formula & symmetry & theory & bulk modulus [GPa] & measured \\
\hline
Ti2CSn & C2/m & PET-MAD-S 1.6 (machine-learned potential) & 115 & Ti2CSn (211 MAX phase, hexagonal, P63/mmc): bulk modulus 152 GPa (powder, 300 K, high-pressure synchrotron XRD in DAC) \\
LaNi4Ga6 & P-6m2 & PBEsol & 128 & - \\
Na3TeF & Pm-3m & PET-MAD-S 1.6 (machine-learned potential) & 35 & - \\
Mg6Pd5Sn & Immm & PBEsol & 93 & - \\